Computed values

r²SCAN run on tetragonal Ti₅Ru [P4/mmm] finished: lattice parameter along the a axis = 3.045 Å, c = 10.57 Å, density = 5.769 g/cm^3, average nearest-neighbour interatomic distance = 2.744 Å
r²SCAN run on blue gold (AuIn₂), uniaxial strain ε = +1.6% along [111] finished: lattice parameter along the a axis = 6.582 Å, density = 9.939 g/cm^3, average nearest-neighbour interatomic distance = 2.845 Å, shortest bond length from Au to its first coordination sphere = 2.845 Å, maximum first-shell bond length around gold = 2.867 Å, average strain perpendicular to the loading direction = -0.650 %; vs measured: unstrained AuIn2 (CaF2 type, Fm-3m): a = 6.51 Å; unstrained AuIn2 (Fm-3m): density = 10.3 g/cm³
r²SCAN run on chalcopyrite ZnGeP₂ [I4̄2d] finished: lattice parameter along the a axis = 5.444 Å, c = 10.72 Å, density = 4.178 g/cm^3, average nearest-neighbour interatomic distance = 2.339 Å, shortest bond length from Zn to its first coordination sphere = 2.360 Å, maximum first-shell bond length around zinc = 2.360 Å; vs measured: a = 5.465, c = 10.771 Å (chalcopyrite, 298 K), density = 4.17 g/cm³ (chalcopyrite)
GGA-PBEsol run on orthorhombic CuSn₄ [Ccce], uniaxial strain ε = -2% along [010] finished: lattice parameter along the a axis = 6.325 Å, unit-cell parameter b = 11.58 Å, c = 6.322 Å, density = 7.721 g/cm^3, average nearest-neighbour interatomic distance = 2.746 Å, shortest bond length from Cu to its first coordination sphere = 2.746 Å
rVV10 run on trigonal NbVS₃Te [P3m1] finished: lattice parameter along the a axis = 3.404 Å, c = 12.52 Å, density = 4.860 g/cm^3, average nearest-neighbour interatomic distance = 2.500 Å
r²SCAN run on rhombohedral InGa₃BSb₅ [R3m] finished: lattice parameter along the a axis = 4.275 Å, c = 52.87 Å, density = 5.617 g/cm^3, average nearest-neighbour interatomic distance = 2.566 Å
r²SCAN run on rhombohedral Ti₃Mg₂ [R3̄m], under biaxial strain of -1.6% in the (0001) plane finished: lattice parameter along the a axis = 4.667 Å, c = 14.72 Å, density = 3.449 g/cm^3, average nearest-neighbour interatomic distance = 2.862 Å, shortest bond length from Ti to its first coordination sphere = 2.849 Å, maximum first-shell bond length around titanium = 2.997 Å
HSE06 run on cubic Na₃SbS₄ [I4̄3m] finished: lattice parameter along the a axis = 7.201 Å, density = 2.837 g/cm^3, average nearest-neighbour interatomic distance = 2.566 Å; vs measured: a = 7.191 Å (powder XRD)